At the r²SCAN+rVV10 level, In5P3S3 (Cm, no. 8) shows a shear modulus G of 22 GPa and a Young's modulus of 57 GPa. At the r²SCAN+U level, Sr2MnNbO6 (I4/m, no. 87) shows a bulk modulus B0 of 157 GPa. At the r²SCAN level, Sr3B2S6 (C2/c, no. 15) (remark: or more) shows an effective hole mass mh* along the direction of largest mass of 50 mₑ. According to r²SCAN, CaPd4As2 (P4_2/mnm, no. 136) has a shear modulus G of 39 GPa and a Young's modulus of 106 GPa. According to r²SCAN, CsCuS4 (P2_12_12_1, no. 19) has a net magnetic moment μ of 0.00 μ_B/atom. According to HSE06 with spin-orbit coupling, Sc2TeSe2 (Fddd, no. 70) has an Eg (HSE06+SOC) of 0.38 eV and a signed inversion gap at the HSE06 level (positive if normal, negative if inverted) of 1.08 eV. At the r²SCAN+rVV10 level, Th2N2Te (I4/mmm) shows a net magnetic moment μ of 0.00 μ_B/atom. According to r²SCAN, Y3Ni2Ge3 (Cmcm, no. 63) has a formation energy of -0.88 eV per atom. At the HSE06 level, beta-SrAl2O4 (P6_3, no. 173) shows a calculated Eg (direct) of 5.83 eV and a calculated electronic band gap Eg with SOC included of 5.83 eV. In experiments on SrAl2O4 (P21), the optical gap is 6.5 eV (onset of fundamental absorption in VUV spectra) and the band gap is 6.5 eV. At the r²SCANh level, CaO (treated as non-magnetic) shows a calculated band-gap energy of 5.08 eV. Experiment gives CaO (rocksalt, Fm-3m) a band gap of 6.9 eV. According to r²SCAN, paratellurite (TeO2) has an atomic volume of 15.0 Å³ per atom. When it is measured, the volume is 14.66 Å³/atom (diffraction). At the HSE06 level, GaAl16As15S48 (Cm, no. 8) shows a calculated electronic band gap Eg with SOC included of 1.96 eV. According to the study of adsorption in HSE06+D4 (starting from r²SCAN's structures), the (14-50) surface of La3Au4 (R-3, no. 148) has a HSE06+D4 adsorption energy of oxygen of -2.31 eV. At the r²SCAN+rVV10 level, the (211) surface of ZrRh3B (Pm-3m) shows a surface formation energy of 2.71 J/m2. At the r²SCAN level, Sc2Pd (Fd-3m, no. 227) shows a crystallographic density Dx of 5.41 g/cm3, a ΔE vs. competing phases of -50 meV atom⁻¹, an E_coh per atom of 4.71 eV per atom and an electronic DOS g(EF) of 0.73 per eV per atom. According to r²SCAN+rVV10, Lu3As2Se (P-3m1, no. 164) has a crystallographic density Dx of 9.32 g/cm3, a ΔE vs. competing phases of 9 meV atom⁻¹, an E_coh per atom of 5.58 eV per atom and an electronic DOS g(EF) of 0.22 per eV per atom. At the r²SCANh level, ordered Hf0.875Ti0.125C2N4 (C2, no. 5) shows a net magnetic moment μ of 0.00 μ_B/atom. At the DD-r²SCANH with spin-orbit coupling level, AlSb (F-43m) shows a calculated band-gap energy of 1.68 eV. As measured, it has a band gap of 1.6 eV. According to r²SCAN, NaBaRhH6 (F-43m, no. 216) has a bulk modulus B0 of 35 GPa. According to r²SCAN's bands with HSE06's correction to the gap (with spin-orbit coupling), alpha-GeSe (Pnma) (temperature: 300, carriers: holes, doping: 19) has a calculated electronic band gap Eg with SOC included of 1.33 eV. When it is measured, the band gap is 1.1 eV (orthorhombic distorted rocksalt). At the HSE06 level, Bi4CdSe7 (P-3m1) shows a calculated band-gap energy of 0.89 eV. At the r²SCAN level, PtZn2Ga (P63/mmc) shows a shear modulus G of 48 GPa and a Young's modulus of 128 GPa. According to r²SCAN, Ba8InRh7F40 (P-1, no. 2) has an atomic volume of 14.4 Å³ per atom. At the r²SCAN level, AgSc6S4 (Cmcm, no. 63) shows a shear modulus G of 52 GPa and a Young's modulus of 131 GPa.